At the SevenNet-l3i5 (machine-learned potential) level, V3NbNi2 [P4/mmm] shows a polycrystalline shear modulus in the Voigt-Reuss-Hill approximation of 37.81 GPa, an isotropic Young's modulus in the Voigt–Reuss–Hill (VRH) scheme of 106.4 GPa, a c11 of 198.8 GPa, a c12 of 176.1 GPa, a c13 of 174.1 GPa and a c33 of 297.1 GPa.
When C10H16N2O2 (P-1) at ambient pressure is measured, the volume is 8.25 Å³/atom (150 K, diffraction). According to vdW-DF-cx, C₁₀H₁₆N₂O₂ [P1̄] (under an applied pressure of 1.5 GPa) has a volume per atom of 7.2 A^3/atom.
At the DFT-r2SCAN level, L21 Co₂FeGe (-2% biaxial strain parallel to (110)) shows a volume per atom of 11.3 A^3/atom.
At the r²SCAN-L level, Tl₂Fe₃Ti [P4/mmm] (remark: doubtful: it includes the strain energy of another functional's geometry) shows a formation energy per atom of 0.37 eV atom⁻¹.
According to DFT-HSE06, VSn2PtS8 [P-3m1] (spins alternating (0001) planes) has a highest spin moment of any atom of 1.432 μB.
At the mBJ+SOC level, ordered AlP₀.₁₂₅As₀.₃₇₅Sb₀.₅ [C2] (+0.75% strain applied along the [010] axis) shows a calculated VBM–CBM gap of 1.72 eV.
At the SCAN+rVV10 level, MgGaInSe₄ [R3m] (remark: doubtful: the gap is so narrow that the bands may be inverted) shows an effective mass of electrons of 0.12 m_e.
At the DFT-PBEsol level, Sn₂Rh₃Ba [P6/mmm] (-1% biaxial strain parallel to (112̄0)) shows a volume per atom of 20.3 A^3/atom.
At the DFT (LDA) level, CoPd5 [R32] (-2% biaxial strain in the (0001) plane) shows a near-Fermi-level density of states (DOS, window half-width ≈ 0.2 eV) of 1.343 states/eV per atom, a spin polarisation in the vicinity of the Fermi level of -55.07 % and a highest spin moment of any atom of 2.076 μB.
According to DFT-r2SCAN, HgFeCd₂Te₄ [Pmm2] has a volume per atom of 33.4 A^3/atom.
At the optB88-vdW level, Co₃PO₇ [R3m] (remark: not the ground state) shows a magnetic moment per atom of 0.15 μ_B/atom.
According to HSEsol, Cu₂NdGeP [I4mm] has a magnetic moment per atom of 0.62 μ_B/atom.